{"formula": "CdIn7Se8", "sg": "P-6m2", "case": "close pair", "xc": "HSE06+D3(BJ)", "computed widest gap in the density of states around EF [eV]": 1.123, "computed E_gap (HOMO-LUMO) [eV]": 1.123}
{"formula": "stannite Cu2ZnGeS4", "measured": "band gap 2.25 eV (stannite, 300 K, direct)", "xc": "WC", "computed widest gap in the density of states around EF [eV]": 0.608, "computed E_gap (HOMO-LUMO) [eV]": 0.608}
{"formula": "BaGeP2", "sg": "I-42d", "case": "neutral germanium vacancy defect (Vac_Ge), 32-atom host supercell", "xc": "r²SCAN", "computed widest gap in the density of states around EF [eV]": 0.344, "computed E_gap (HOMO-LUMO) [eV]": 0.075}
{"formula": "cation-ordered wurtzite Zn3WN4", "measured": "band gap 4.0 eV (powder, diffuse reflectance)", "xc": "r2SCAN+SOC", "computed widest gap in the density of states around EF [eV]": 2.993, "computed E_gap (HOMO-LUMO) [eV]": 2.993}